Simulation summary

At the PBE level, orthorhombic CaTi2O4 (space group Cmcm, #63) (+1.6% uniaxial strain along [010]) shows an atomic volume of 11.0 Å3/atom. In the lab, unstrained CaTi2O4 (Cmcm) shows a volume of 10.87 Å³/atom (diffraction).
At the r2SCAN level, MnFeCo6 (space group P4/mmm) (-2.4% uniaxial strain along [110]) shows a calculated VBM–CBM gap of 0.00 eV.